Calculated properties

At the DFT (r2SCAN) level, substitutional Sn on the Bi site (Sn(Bi)) in rhombohedral Ba2LuBiO6 (R-3) (1 in 4) shows an a of 6.036 Å, a c-axis lattice parameter of 14.69 Å, a mean distance between the dopant and its 6 nearest neighbours of 2.077 Å and an atomic volume change ΔΩ/Ω0 of -0.757 %.
According to DFT (PBEsol), a neutral He interstitial in Ti5TaN6 (C2/m) (36-atom cell) has an electronic DOS in a window of about ±0.4 eV centered on the Fermi energy of 0.410 states/eV per atom.
At the DFT (r2SCAN) level, a neutral O interstitial in Mg2ZnIn8 (P4/mmm) (33-atom cell) shows an electronic DOS in a window of about ±0.4 eV centered on the Fermi energy of 0.379 states/eV per atom.
According to DFT (r2SCAN), a (110)-oriented surface of monoclinic Sn5Te6 (C2/m) (6.2 Å film) has an electronic DOS in a window of about ±0.2 eV centered on the Fermi energy of 0.421 states/eV per atom.
At the DFT (PBEsol) level, substitutional Sn on the Si site (Sn(Si)) in tetragonal La2Fe2GeSi (P4mm) (1 in 4) shows a ΔE_sub of 1.05 eV.
According to r²SCAN+rVV10, tetragonal La4Cu2O (I4/mmm) has an electronic DOS in a window of about ±0.2 eV centered on the Fermi energy of 0.803 states/eV per atom.
At the hybrid DFT (HSE06) level, monoclinic ordered GaP0.5As0.5 (Cm) (under +2% of biaxial strain in the (010) plane ({110} on the underlying cubic axes)) shows a calculated largest Eg near the Fermi energy of 1.703 eV and a calculated energy gap between occupied and unoccupied states of 1.703 eV. In the lab, unstrained GaP0.5As0.5 (alloy, F-43m) shows a band gap of 2.0 eV (300 K).
At the DFT (r2SCAN) level, a (001)-oriented surface of orthorhombic Au2Al (Pnma) (17.7 Å film) shows an electronic DOS in a window of about ±0.2 eV centered on the Fermi energy of 0.276 states/eV per atom.